DFT results

| Formula | Symmetry | System | Method | Remark | Result | experimental value |
|---|---|---|---|---|---|---|
| CaSn0.75Zr0.25O3 | Pnma | random alloy | r²SCAN | - | E_form -2.8 eV atom⁻¹ | - |
| spurrite CCa5O11Si2 | - | Va(Ca) defect, site 4e at 0.33 0.01 0.13 | r2SCAN with HSE06 band edges | further charges may be stable | luminescence band width at 300 K for capture of an electron by the defect with charge -1 0.79 eV | - |
| B2Fe5P | #140 | (001) face, top layer a half-occupied layer of P, then 2 Fe | r²SCAN | - | electron work function 4.8 eV | - |
| half-Heusler ScPtSb | F-43m | O on Sb's site, in the growth that favours it most | r2SCAN with HSE06 band edges | - | ΔE_f(q = 0) with the Fermi energy at the VBM 5.06 eV; ΔE_f(q = -1) with the Fermi energy at the VBM 5.08 eV; ΔE_f(q = -2) with the Fermi energy at the VBM 5.49 eV; ΔE_f(q = -3) with the Fermi energy at the VBM 6.13 eV | - |
| Ba3S5Ti | #140 | K(Ba) defect, site 8h at 0.16 0.66 0, in the growth that favours it most | r2SCAN+rVV10 with HSE06 band edges | - | midgap formation energy -0.19 eV | - |
| marcasite-type FeP2 | Pnnm | (010) surface, ending in P over Fe | r²SCAN | - | change in distance of the outermost P atoms from the slab midplane on relaxation 0.06 angstrom | - |
| Ga0.25Sc0.75TaO4 | P2/c | random alloy | r²SCAN | - | E_form -3.3 eV atom⁻¹ | - |
| Gd2NiO4 | #139 | (103) face, top layer a half-occupied layer of O, then O and Gd, from the bulk band edges | HSE06 | - | valence band maximum below the vacuum level 5.1 eV | - |
| Co2Na7O6Rb | #12 | (001) face, top layer a half-occupied layer of Rb, then NaO | r2SCAN+U | - | magnetization integrated within the sphere around each topmost Co atom 2.37 μB | - |
| HgCd2Se3 | Cc | N on Se's site, site 4a at 0.37 0.25 0.63, in the growth that favours it most | r2SCAN+rVV10 with HSE06 band edges | - | ΔE_f(q = +1) with the Fermi energy at the VBM 4.60 eV; ΔE_f(q = 0) with the Fermi energy at the VBM 4.36 eV; ΔE_f(q = -1) with the Fermi energy at the VBM 4.39 eV | - |
| ω-Zr | P6/mmm | (0001) surface, ending in half a plane of Zr over 2 Zr | r²SCAN | - | electron work function 3.4 eV | Zr (P63/mmc): work function = 4.05 eV (photoelectric measurement) |
| Sb1−xBix (x = 0.25) | #166 | disordered solid solution | r2SCAN+rVV10 | - | cell volume per atom 32 Å3/atom | - |
| P2S6Zn2 | #12 | (001) face, top layer 3 S, then P | r2SCAN+rVV10 | - | γ_surf 0.1 J/m² | - |
| CaGa4O7 | #15 | interstitial Ca diffusion, ion charge: 2, path: the easiest | r2SCAN on a learned potential's paths | - | diffusion barrier 0.89 eV | - |
| LiCaGaN2 | P21/c | (102) surface, ending in LiGa over N, from the bulk band edges | HSE06 | - | valence band maximum below the vacuum level 3.8 eV | - |
| Ag2SeSnTe2 | #36 | (100) face, top layer Te, then Ag, from the bulk band edges | r2SCAN+rVV10 | - | valence band maximum below the vacuum level 5.0 eV | - |